When Cr₂LiNaF₈ (Immm) (biaxial ε∥ = +2.4%, (100) plane) is calculated with r2SCAN+rVV10, the magnetization M is 0.50 Bohr magnetons per atom.
When a sheet of SnCdTe2 is calculated with PBE, the calculated direct band gap is 1.260 eV.
We ran PET-OMAD-S (machine-learned potential) on PbSi₅Ge₆ (Pmm2) (remark: without LO-TO splitting) and found that its highest optical phonon frequency at Γ is 393 1/cm.
We ran LAK on Co3NiSi4 (R3) (remark: doubtful: it includes the strain energy of another functional's geometry) and found that its formation energy per atom is -0.27 eV per atom.
When an isolated sheet of NbTa₃S₈ is calculated with PBEsol, the lattice parameter a is 6.600 Å, the average nearest-neighbor distance ⟨dNN⟩ is 2.456 Å, the distance between the outermost atomic planes is 3.133 Å, the shortest S–X distance (X in the first shell) is 2.452 Å and the longest S–neighbour distance in the first coordination sphere is 2.473 Å.
When Mo₂Ta₂O₁₁ (R3̄m) (at 4 GPa) is calculated with PBE+D3(BJ) (remark: without LO-TO splitting), the highest optical phonon frequency at Γ is 1050 1/cm.
When TaZrCSi (R3m) is calculated with PBE, the D_calc is 8.575 g cm⁻³, the average nearest-neighbor distance ⟨dNN⟩ is 2.356 Å, the lattice parameter a is 3.226 Å, the lattice constant c is 20.13 Å and the average Zr-site bond length (3 nearest neighbors) is 2.293 Å.
We ran Tersoff (force field) on C₂Si (P3m1) (biaxial ε∥ = -2.4%, (0001) plane) and found that its mean atomic volume is 8.9 Å³/atom.
When Al₂InScN₄ (Pm) (under uniaxial strain of +3.6% in the [010] direction, other dimensions fixed) is calculated with PBE, the energy difference ΔE with respect to the unstrained lattice is 12.94 meV per atom and the stress along the uniaxial loading direction (positive for tension) is 8.915 GPa.
We ran PBEsol on GaSb (Pa3̄) and found that its mean atomic volume is 26.0 Å³/atom.
When SnGeSi2S8 (Pmmm) is calculated with PBEsol, the electronic density of states near the Fermi level (within about 0.4 eV) is 0.170 states/eV per atom.
We ran r2SCAN on 14H-SiC (uniaxially strained by +1.6% along [11̄00]) and found that its energy difference ΔE with respect to the unstrained lattice is 3.973 meV per atom and its stress along the uniaxial loading direction (positive for tension) is 7.803 GPa.
We ran PBEsol on PbGe₃ (P6̄m2) (using the SnGe₃ cell parameters) (remark: doubtful: differences from other cells or methods may come from unequal k-meshes, smearings or other settings) and found that its softest optical mode frequency at q = 0 (negative if unstable) is 17.94 1/cm.
When CaNaBO₃ (C2/c) is calculated with PBEsol, the mean atomic volume is 12.3 Å³/atom.
We ran r2SCAN on SrTiO3 (Amm2) (+3% uniaxial strain along [001], other dimensions held) and found that its calculated direct band gap is 2.843 eV. Measurements on unstrained SrTiO3 (cubic perovskite, Pm-3m) find a smallest direct gap of 3.77 eV (single crystal, 300 K, spectroscopic ellipsometry).
We ran PET-OMAD-S (machine-learned potential) on Bi₂O₂Se (I4/mmm) (biaxial ε∥ = +1.2%, (110) plane) and found that its energy difference ΔE with respect to the unstrained lattice is 2.415 meV per atom and its direction-averaged in-plane stress σip (positive for tension) is 1.729 GPa.
When SnTiCa₂O₆ (P4/mmm) is calculated with PBE (remark: doubtful), the hole effective mass mh* harmonically averaged over directions is 1.187 m_e.
We ran PET-MAD-S 1.6+D3(BJ) (machine-learned potential) on beta-InI₃ and found that its mean atomic volume is 42.9 Å³/atom.
We ran PBE on BiSb (Fm3̄m) and found that its bulk modulus is 51 GPa.
We ran PET-MAD-S 1.6 (machine-learned potential) on bct Sn (I4/mmm) and found that its bulk modulus is 43 GPa. When Sn (I4/mmm) is measured, the bulk modulus is 56.65 GPa (body-centered tetragonal, high-pressure phase, extrapolated to zero pressure, diamond anvil XRD).
We ran PET-OMAD-S (machine-learned potential) on GeSc₂Te₄ (Cccm) and found that its bulk modulus is 48 GPa.
When SnAuNi₂ (Cmcm) (uniaxially strained by +2.4% along [100]) is calculated with PW91, the electronic density of states near the Fermi level (within about 0.2 eV) is 0.530 states/eV per atom.
When HfTi3Si4 (Pm) (+2% uniaxial strain along [010]) is calculated with revPBE, the electronic density of states near the Fermi level (within about 0.2 eV) is 0.305 states/eV per atom, the energy difference ΔE with respect to the unstrained lattice is 3.562 meV per atom and the stress along the uniaxial loading direction (positive for tension) is 3.643 GPa.
We ran PBEsol on Al₂Cr₃TiC₂ (P3m1) (uniaxially strained by -2.4% along [112̄0]) and found that its mean atomic volume is 11.2 Å³/atom.
We ran GW (G₀W₀@PBE) on HfSSe (P3m1) (strained +4.5% in shear between [11̄00] and [0001]) and found that its calculated direct band gap is 2.291 eV.
When Ga5AlP6 (C222) (+2.4% biaxial strain in the (001) plane, other dimensions held) is calculated with r2SCAN, the hole effective mass mh* harmonically averaged over directions is 0.254 m_e, the energy difference ΔE with respect to the unstrained lattice is 14.03 meV per atom and the direction-averaged in-plane stress σip (positive for tension) is 4.381 GPa.
We ran LDA on PbSi3C3Sn (P3m1) (+1.5% shear strain between [1-100] and [0001]) and found that its electronic density of states near the Fermi level (within about 0.2 eV) is 0.237 states/eV per atom.
When Ca2FeO2Cl2 (I4/mmm) is calculated with MACE-MPA-0 (machine-learned potential), the bulk modulus is 78 GPa.
When cubic ZrN is calculated with PBE (remark: without LO-TO splitting), the highest optical phonon frequency at Γ is 478 1/cm.
When HfWC₂ (P6̄m2) is calculated with PET-OMat-S (machine-learned potential), the formation energy per atom is -0.30 eV per atom.
We ran PBEsol on Bi3As5 (R3m) (remark: doubtful: differences from other cells or methods may come from unequal k-meshes, smearings or other settings) and found that its elastic modulus C44 is 27.82 GPa, its Poisson's ratio (Hill) is 0.287, its polycrystalline longitudinal sound velocity is 3.211 km/s, its polycrystalline shear wave velocity is 1.754 km/s and its Debye temperature ΘD from the average sound velocity is 196.1 K.
We ran PBE on RbCd4As3 (R-3m) (+1% biaxial strain in the (0001) plane) and found that its energy difference ΔE with respect to the unstrained lattice is 1.180 meV per atom and its direction-averaged in-plane stress σip (positive for tension) is 0.813 GPa.